Simulation summary

- Si2GeC (space group Cm): PBEsol volume per atom 13.2 Å³/atom
- β-germanium nitride (space group P63/m), ε_biax = -3% in the (10-10) plane: r²SCAN volume per atom 11.9 Å³/atom
- BaMnPF (space group P4/nmm): HSE06 volume per atom 21.8 Å³/atom; vs experiment: volume = 20.75 Å³/atom (293 K, diffraction)
- SbF3 (space group Ama2), at 1 GPa: rVV10 (remark: doubtful: it relaxed to a cell whose proportions differ from the given one's by over 8%) volume per atom 15.1 Å³/atom; vs experiment: SbF3 (Ama2) at ambient pressure: volume = 16.76 Å³/atom (diffraction)
- Ba2MgSeO6 (space group Fm-3m): PET-OMAD-S (machine-learned potential) volume per atom 12.5 Å³/atom
- In2AlPSb2 (space group I-4m2): LDA volume per atom 29.1 Å³/atom
- FeInAl2 (space group I4/mmm): SevenNet-0 (machine-learned potential) volume per atom 15.8 Å³/atom
- NbRhNi (space group I4mm): OFR2 volume per atom 14.0 Å³/atom
- Pd5SnSi (space group P4/mmm): HISS volume per atom 15.5 Å³/atom
- LiLuSTe (space group P3m1): HISS volume per atom 25.6 Å³/atom
- Ni2AgCuIn2 (space group P3m1), ε_biax = -3% in the (11-20) plane: SevenNet-l3i5 (machine-learned potential) volume per atom 15.3 Å³/atom
- MnAlTe (space group F-43m): MACE-MPA-0 (machine-learned potential) (remark: not the ground state) volume per atom 22.6 Å³/atom
- MgZn3O4 (space group I4/mmm): LDA volume per atom 9.3 Å³/atom
- YbNi2Si2 (space group I4/mmm), ε_biax = +0.75% in the (100) plane: PBEsol volume per atom 14.5 Å³/atom
- Zr2InN MAX phase, ε_biax = +1.5% in the (0001) plane: OFR2 volume per atom 17.5 Å³/atom
- HfZrO4 (space group Pc), -1% biaxial strain in the (001) plane: r²SCAN volume per atom 11.1 Å³/atom
- Cd2Mg3ZnTe6 (space group P1): HSE06 volume per atom 33.4 Å³/atom
- In3BP4 (space group Pmm2): PET-MAD-S 1.6 (machine-learned potential) volume per atom 21.5 Å³/atom
- Ba2SrCa (space group Pmmm): r²SCAN volume per atom 56.3 Å³/atom
- NbTi2C2N (space group P3m1): MACE-MPA-0 (machine-learned potential) volume per atom 10.4 Å³/atom
- NiAs-type IrSn (space group P63/mmc): r²SCAN volume per atom 19.4 Å³/atom; vs experiment: volume = 19.05 Å³/atom (diffraction)
- CdHg2ZnTe4 (space group P-4m2), ε_biax = +1% in the (110) plane: r²SCAN volume per atom 33.8 Å³/atom
- YBiO3 (space group R-3): PBEsol volume per atom 15.2 Å³/atom
- CsCdZn3As3 (space group Pmm2): PET-OMAD-S (machine-learned potential) volume per atom 23.6 Å³/atom
- ordered In0.4Ga0.6N (space group R3m): PBEsol volume per atom 13.0 Å³/atom
- tau-MnAl (space group P4/mmm): HSE06 (remark: doubtful) volume per atom 15.2 Å³/atom
- K2CaMgP2 (space group P-4m2): r²SCAN volume per atom 27.9 Å³/atom
- CaSn3Se4 (space group Pm-3m): rVV10 volume per atom 28.1 Å³/atom
- KLiCu2Br4 (space group I222), -1% strain applied along the [010] axis: CHGNet 0.3.0 (machine-learned potential) volume per atom 28.1 Å³/atom
- CoNi3Cu2Sn2 (space group Fmmm), at 3 GPa: WC volume per atom 12.6 Å³/atom
- KSrHgBi (space group F-43m): r2SCAN+D3(BJ) volume per atom 33.5 Å³/atom
- NbSnS4 (space group P2/m): r2SCAN+D3(BJ) volume per atom 21.8 Å³/atom